Calculated properties

- GaIn<sub>7</sub>N<sub>8</sub> (P3m1): PET-OMAD-S (machine-learned potential) volume 15.0 Å³/atom
- AlAg (P-6m2), +2.4% biaxial strain in the (0001) plane: EAM (force field) (remark: doubtful: it relaxed to a cell whose proportions differ from the given one's by over 8%) volume 17.3 Å³/atom; vs measured: unstrained AlAg (R-3m): volume = 17.18 Å³/atom (diffraction)
- Nb<sub>2</sub>TaC<sub>3</sub> (Immm): PW91 volume 11.3 Å³/atom
- NiFe (C2/m), -1.5% uniaxial strain along [010]: MEAM (force field) volume 11.4 Å³/atom; vs measured: unstrained NiFe (P4/mmm): volume = 11.49 Å³/atom (diffraction)
- Sn<sub>6</sub>C<sub>5</sub> (C2/m): MACE-MPA-0 (machine-learned potential) volume 15.2 Å³/atom
- Cu<sub>3</sub>Ba<sub>2</sub>LuO<sub>6</sub> (P4/mmm), +0.8% uniaxial strain along [001]: PET-OMat-S (machine-learned potential) volume 15.1 Å³/atom; vs measured: unstrained Cu3Ba2LuO6 (P4/mmm): volume = 14.55 Å³/atom (diffraction)
- NbScPb<sub>2</sub>O<sub>6</sub> (P4/mmm): SevenNet-l3i5 (machine-learned potential) volume 13.9 Å³/atom
- NiAlLa<sub>2</sub>O<sub>6</sub> (P4/mmm), -0.5% biaxial strain in the (001) plane: SevenNet-0 (machine-learned potential) volume 11.3 Å³/atom
- TiAl<sub>2</sub>Ba<sub>3</sub>O<sub>8</sub> (Cm), -1% biaxial strain in the (001) plane: GGA-PBEsol volume 14.5 Å³/atom
- Ni (Fm-3m): WC volume 10.4 Å³/atom; vs measured: volume = 10.94 Å³/atom (293 K, diffraction)
- SnMgGe<sub>2</sub>O<sub>4</sub> (I4mm): rev-vdW-DF2 volume 15.5 Å³/atom
- Mo<sub>3</sub>NbAs<sub>4</sub> (Pm), -0.5% biaxial strain in the (001) plane: GGA-PBEsol volume 16.2 Å³/atom
- MgZnSn2O6 (R3), +2% biaxial strain in the (11-20) plane: GGA-PBE volume 12.1 Å³/atom
- Ta<sub>6</sub>ZrC<sub>7</sub> (R-3m), -1.5% biaxial strain in the (0001) plane: GGA-PBEsol volume 10.9 Å³/atom
- Zn<sub>4</sub>Cd<sub>3</sub>MgO<sub>8</sub> (Pm), +1.5% uniaxial strain along [001]: GGA-PBEsol volume 13.4 Å³/atom
- SiSn (Pm-3m): GFN1-xTB (tight binding) volume 17.2 Å³/atom
- PbSi<sub>5</sub> (P3m1): GGA-PBEsol volume 22.7 Å³/atom
- SnSc<sub>2</sub>SiO<sub>7</sub> (Cm): GGA-PBEsol volume 12.9 Å³/atom
- MoWC (Pnc2), +1% uniaxial strain along [100]: GGA-PBEsol volume 12.3 Å³/atom
- ZrMoN<sub>2</sub> (P-6m2): PET-OMAD-S (machine-learned potential) volume 10.7 Å³/atom
- TiS2 (P63/mmc): PBE+D3(BJ) volume 18.3 Å³/atom; vs measured: TiS2 (C2/m): volume = 39.12 Å³/atom (diffraction)
- Al5InN4As2 (Cm), +1.2% uniaxial strain along [001]: GGA-PBEsol volume 14.6 Å³/atom
- alpha-Si<sub>3</sub>N<sub>4</sub> (P31c), -2.4% biaxial strain in the (0001) plane: SevenNet-0 (machine-learned potential) volume 10.3 Å³/atom; vs measured: unstrained Si3N4 (P31c): volume = 10.49 Å³/atom (diffraction)
- BeInAs (P6<sub>3</sub>/mmc): PET-MAD-S 1.6 (machine-learned potential) volume 21.2 Å³/atom
- anatase TiO2 (I41/amd), -1% biaxial strain in the (001) plane: PET-OMat-S (machine-learned potential) volume 11.7 Å³/atom; vs measured: unstrained TiO2 (I41/amd): volume = 11.35 Å³/atom (298 K, diffraction)
- TiCa<sub>3</sub>CAs<sub>2</sub> (P-6m2), at 2 GPa: SevenNet-l3i5 (machine-learned potential) (remark: not the ground state) volume 22.2 Å³/atom
- In<sub>2</sub>BP<sub>2</sub>Sb (I4mm): DFT-LDA volume 22.8 Å³/atom
- KTiOSe (Pmm2): DFT-LDA volume 22.3 Å³/atom
- SiGe (I-4m2), +1% uniaxial strain along [110]: GGA-PBEsol volume 21.4 Å³/atom
- SnGe<sub>3</sub>C<sub>4</sub> (P3m1): MACE-MPA-0 (machine-learned potential) volume 13.2 Å³/atom
- B2 AuGd, at 4 GPa: GGA-PBE volume 23.0 Å³/atom; vs measured: AuGd (Pm-3m) at ambient pressure: volume = 23.35 Å³/atom (diffraction)
- Pd<sub>2</sub>Co<sub>2</sub>GeSi<sub>3</sub> (Pm): RPBE volume 14.0 Å³/atom